DFT results

MACE-MPA-0 (machine-learned potential) gives Pd2Ni2GeSi3 [Pm, monoclinic] a V/N of 13.7 Å³ per atom.
GFN1-xTB (tight binding) gives the niobium tungsten molybdenum selenide NbWMo2Se8 [P-6m2, hexagonal] (remark: doubtful: it relaxed to a cell whose proportions differ from the given one's by over 8%) a V/N of 19.0 Å³ per atom.
PBE predicts that the gallium aluminum antimonide GaAl6Sb7 [I-4m2, tetragonal] has a V/N of 30.4 Å³ per atom.
GFN1-xTB (tight binding) predicts that rock-salt PbSe [Fm-3m, cubic] (biaxial ε∥ = +2%, (001) plane) has a V/N of 27.0 Å³ per atom. In experiments on unstrained PbSe (Fm-3m), the volume is 28.45 Å³/atom (120 K, diffraction).
r²SCAN+rVV10 gives NaReO4 [I41/amd] a V/N of 15.8 Å³ per atom.
PET-OMat-S (machine-learned potential) gives Nb3W4Mo intermetallic [Cmm2, orthorhombic] (biaxial ε∥ = +2%, (001) plane) a V/N of 17.2 Å³ per atom.
PET-OMAD-S (machine-learned potential) gives body-centered cubic V (under 10 GPa pressure) a V/N of 12.2 Å³ per atom. In the lab, V (Im-3m) at ambient pressure shows a volume of 13.86 Å³/atom (diffraction).
LAK predicts that the aluminum indium gallium oxide Al2InGaO6 [R3, rhombohedral] has a V/N of 10.0 Å³ per atom.
SCAN predicts that Al3PBiSb [P3m1, trigonal] has a V/N of 27.0 Å³ per atom.
PET-OMat-S (machine-learned potential) predicts that Al2CoNi [P4/mmm] has a V/N of 11.8 Å³ per atom.
PBE+D3(BJ) gives CuAu-ordered Ga0.5In0.5Sb a V/N of 31.6 Å³ per atom.
MACE-MPA-0 (machine-learned potential) predicts that Fe3Co2Ni intermetallic [P2/m, monoclinic] (biaxial ε∥ = +2%, (100) plane) has a V/N of 12.0 Å³ per atom.
MACE-MPA-0 (machine-learned potential) predicts that ordered Ga0.5Al0.5P [R3m, rhombohedral] (R3m atomic arrangement with 12% mixed pairs) has a V/N of 20.8 Å³ per atom.
PET-OMat-S (machine-learned potential) predicts that CaPd2P2 [I4/mmm] (+2% biaxial strain in the (001) plane) has a V/N of 17.3 Å³ per atom.
r²SCAN+rVV10 predicts that InGaS2 [P63mc] has a V/N of 23.8 Å³ per atom.
PBE predicts that the indium gallium aluminum nitride In2Ga5AlN8 [P3m1, trigonal] (biaxial ε∥ = -1.6%, (0001) plane) has a V/N of 12.4 Å³ per atom.
PBEsol gives orthorhombic BaTiO3 (biaxial ε∥ = +3%, (001) plane) a V/N of 13.5 Å³ per atom. Experiment gives unstrained BaTiO3 (Amm2) a volume of 12.87 Å³/atom (diffraction).
LDA gives AgRu3 intermetallic [Pm-3m, cubic] (remark: doubtful) a V/N of 13.9 Å³ per atom.
r2SCAN predicts that the potassium cadmium antimonide KCdSb [P4/nmm, tetragonal] (uniaxially strained by -1.5% along [110]) has a V/N of 32.0 Å³ per atom.
PET-OMat-S (machine-learned potential) gives L10 FePt [P4/mmm, tetragonal] a V/N of 13.0 Å³ per atom. When it is measured, the volume is 13.70 Å³/atom (diffraction).
PET-OMat-S+D3(BJ) (machine-learned potential) predicts that the tantalum niobium vanadium oxide Ta2NbVO10 [Pmm2, orthorhombic] has a V/N of 12.3 Å³ per atom.
r2SCAN predicts that B2 AuZn has a V/N of 15.7 Å³ per atom. When it is measured, the volume is 16.23 Å³/atom (diffraction).
LDA gives beta-Si3N4 (initial structure: P63) a V/N of 10.3 Å³ per atom. In experiments on Si3N4 (P63/m), the volume is 10.40 Å³/atom (295 K, diffraction).
SevenNet-l3i5 (machine-learned potential) predicts that V6AlAs [Pm-3] has a V/N of 13.7 Å³ per atom.
PET-OMat-S (machine-learned potential) gives RbSn2AsBr2 [P-6m2, hexagonal] a V/N of 33.4 Å³ per atom.
MACE-MPA-0 (machine-learned potential) predicts that VW2 [Fmmm] (-0.8% biaxial strain in the (001) plane) has a V/N of 15.3 Å³ per atom.
rigid-ion Morse (force field) gives the barium titanium tin oxide Ba2TiSnO6 [P4/mmm, tetragonal] (biaxial ε∥ = -1%, (100) plane) a V/N of 13.2 Å³ per atom.
SevenNet-l3i5 (machine-learned potential) gives ZrSiC2 [P6_3mc, hexagonal] a V/N of 13.9 Å³ per atom.
rigid-ion Morse (force field) predicts that TiSiO4 [C2, monoclinic] (biaxial ε∥ = +1.5%, (001) plane) has a V/N of 20.4 Å³ per atom.
PBEsol gives TiSi3O8 [R3m, rhombohedral] (uniaxially strained by -3% along [1-100]) a V/N of 18.6 Å³ per atom.
PET-MAD-S 1.6 (machine-learned potential) predicts that anti-CdCl2-type Cs2O [R-3m, rhombohedral] (biaxial ε∥ = -0.75%, (0001) plane) (remark: doubtful: it relaxed to a cell whose proportions differ from the given one's by over 8%) has a V/N of 32.7 Å³ per atom. Measurements on unstrained Cs2O (R-3m) find a volume of 33.10 Å³/atom (diffraction).
PBE predicts that the tin lead silicide Sn2Pb3Si3 [Pm, monoclinic] (biaxial ε∥ = -2.4%, (001) plane) has a V/N of 31.1 Å³ per atom.